LaCo2GeSi (I4mm) (-1.5% biaxial strain in the (110) plane) was studied in PBEsol, where its mean atomic volume equals 16.0 A^3/atom.

Ga2AsCl (Pmn2_1) was studied in r²SCAN (remark: without LO-TO splitting), where its highest optical phonon frequency at Γ equals 304 1/cm.

Within PET-OMat-S (machine-learned potential), TaMo2N3 (P-3m1) (at a pressure of 6 GPa) is found to have a mean atomic volume of 10.2 A^3/atom.

Within PBEsol, Pt3Ni3Sn2 (P-4m2) (uniaxially strained by -2.4% along [110], zero transverse strain) is found to have an elastic strain energy of 9.798 meV atom⁻¹ and a uniaxial tensile stress (negative in compression) of -8.992 GPa.

Within PET-MAD-S 1.6+D3(BJ) (machine-learned potential), a 2D sheet of Sb2SeTe2 is found to have a lowest zone-centre optic mode frequency (negative when imaginary) of 54.13 1/cm.

ordered Sn0.5Si0.5C (R3m) was studied in PBEsol (remark: without LO-TO splitting), where its highest optical phonon frequency at Γ equals 806 1/cm.

Within r²SCAN+rVV10, Cr3Fe3Ir2 (P-6m2) is found to have a formation energy of 0.25 eV atom⁻¹.

Within LDA, La2Sc2InN5 (C2/m) (same cell size and shape as Y2Sc2InN5) is found to have a calculated energy band gap of 0.00 eV.

AlB3N4 (Pm) (+1.8% shear strain between [100] and [010]) was studied in GFN1-xTB (tight binding), where its me* equals 0.59 mₑ.

ordered Ge0.25Si0.75O2 (P3) was studied in PBE, where its calculated energy band gap equals 4.56 eV.

Within PW91, Ba2ZrPbO6 (P4/mmm) (remark: doubtful) is found to have a directionally averaged hole effective mass (harmonic mean) of 1.488 mₑ.

Within PBEsol, ScRuFe2O6 (R3) (shear strain of +0.75% between the [0001] and [11-20] directions) (remark: doubtful) is found to have a DOS within ~0.2 eV of EF of 0.397 states/eV per atom and a spin polarization near the Fermi level of -66.84 %.

orthorhombic Mn3V2O8 was studied in PBE+U, where its largest local spin magnetic moment μ_spin equals 4.580 μB. When it is measured, the ordered moment is 3.9 μB (for Mn, 3.04 K, neutron powder diffraction).

Within MACE-MPA-0+D3(BJ) (machine-learned potential), Lu2GaBiO6 (P-6m2) is found to have a mean atomic volume of 13.9 A^3/atom.

ordered Ge0.75Sn0.25S0.5Te0.5 (P4/mmm) (at a pressure of 0.5 GPa) was studied in LDA, where its mean atomic volume equals 23.5 A^3/atom.

Within r²SCAN, Sn3Si4C5Ge2 (Cm) (at a pressure of 3 GPa) is found to have a first-shell Si bond distance (max.) of 1.981 Å and a relative change in volume ΔV/V0 of -2.587 %.

VMo4 (Fmmm) was studied in LDA, where its DOS within ~0.2 eV of EF equals 0.559 states/eV per atom.

Within PBE+U, AgMnGeO4 (P6222) is found to have a cell parameter a of 6.345 Å and a c of 8.087 Å.

Zr6CN3 (R3) ((0001) biaxial strain, ε∥ = -4.5%, ε⊥ = 0) was studied in r²SCAN, where its DOS within ~0.2 eV of EF equals 0.575 states/eV per atom, its elastic strain energy equals 99.86 meV atom⁻¹ and its average of the two in-plane principal stresses (tension taken as positive) equals -26.30 GPa.

Within r²SCAN, Y3ScCu4 (Im-3m) (+0.5% equibiaxial strain in (111)) is found to have a DOS within ~0.2 eV of EF of 0.599 states/eV per atom, an elastic strain energy of 0.437 meV atom⁻¹ and an average of the two in-plane principal stresses (tension taken as positive) of 0.702 GPa.

face-centered cubic Pb was studied in PBEsol, where its density equals 11.46 g/cc, its mean distance to the closest neighbouring atom equals 3.488 Å, its cell parameter a equals 4.933 Å and its average Pb-site bond length (12 nearest neighbors) equals 3.488 Å. Experiment gives it a density of 11.34 g/cm³ (at STP) and a = 4.95 Å (polycrystal, 298 K, X-ray powder diffraction).

Within r²SCANh, ordered PbHf0.5Ti0.5O3 (R3m) is found to have a calculated smallest direct gap of 4.024 eV.

ordered Sn0.4375Ge0.125Si0.4375 (P3m1) (at a pressure of 4 GPa) was studied in r²SCAN, where its cell parameter a equals 4.107 Å, its c equals 27.38 Å, its density equals 4.869 g/cc, its mean distance to the closest neighbouring atom equals 2.486 Å, its shortest center-to-vertex distance in the Si coordination polyhedron equals 2.311 Å and its first-shell Si bond distance (max.) equals 2.580 Å.

Within HSE06@PBE, Ag5FCl4 (I4/mmm) (+3% equibiaxial strain in (100)) is found to have a calculated smallest direct gap of 2.552 eV.

Within MACE-MPA-0 (machine-learned potential), LaSc2S4Br (P4/mmm) is found to have a Voigt–Reuss–Hill shear modulus of 15.55 GPa, a Hill-averaged Young's modulus of 42.53 GPa, an elastic stiffness constant C11 of 87.00 GPa, an elastic stiffness constant C12 of 59.57 GPa, an elastic stiffness constant C13 of 29.89 GPa and an elastic stiffness constant C33 of 76.78 GPa.

Within PBE, Ba2OTe (R-3m) (-0.75% biaxial strain in the (11-20) plane) is found to have an elastic strain energy of 0.377 meV atom⁻¹ and an average of the two in-plane principal stresses (tension taken as positive) of -0.223 GPa.

Within r²SCAN, NaFeAsO4 (Pnma) (remark: not the ground state) is found to have a me* of 0.41 mₑ.

FeCo2Ni (R-3m) was studied in PBEsol, where its calculated energy band gap equals 0.00 eV.

Ni3SSe2 (Cmcm) was studied in r²SCAN, where its DOS within ~0.4 eV of EF equals 1.004 states/eV per atom.

Within PBEsol, ScNbGe4 (F222) is found to have a density of 7.142 g/cc, a mean distance to the closest neighbouring atom of 2.670 Å, a cell parameter a of 5.097 Å, a cell length b of 8.728 Å, a c of 8.956 Å and an average Ge-site bond length (14 nearest neighbors) of 2.983 Å.

TiVO4 (I-4m2) was studied in LDA, where its largest local spin magnetic moment μ_spin equals 1.036 μB.

Within PET-OMat-S+D3(BJ) (machine-learned potential), ordered In0.5Ga0.5As (Cm) (uniaxial strain ∥ [010]: +0.8%) is found to have a mean atomic volume of 25.8 A^3/atom.